{"formula": "ScNbO4 (scandium niobate)", "sg": "P-4m2", "xc": "RPBE", "calculated E_gap [eV]": 1.9, "measured": "ScNbO4 (monoclinic wolframite-type, P2/c): band gap = 4.8 eV (powder, UV-vis diffuse reflectance)"}
{"formula": "C8Si7Sn", "sg": "R3m", "case": "-0.5% [0001] uniaxial strain", "xc": "GFN1-xTB (tight binding)", "calculated E_gap [eV]": 1.7}
{"formula": "In2O3 (indium(III) oxide)", "sg": "Ia-3", "case": "cell parameters taken from Gd2O3", "xc": "HSEsol", "calculated E_gap [eV]": 1.6, "measured": "unstrained In2O3 (Ia-3): band gap = 2.7 eV"}
{"formula": "Ge3N8Si2Sn", "sg": "C2", "xc": "HSE06@PBE", "calculated E_gap [eV]": 3.4}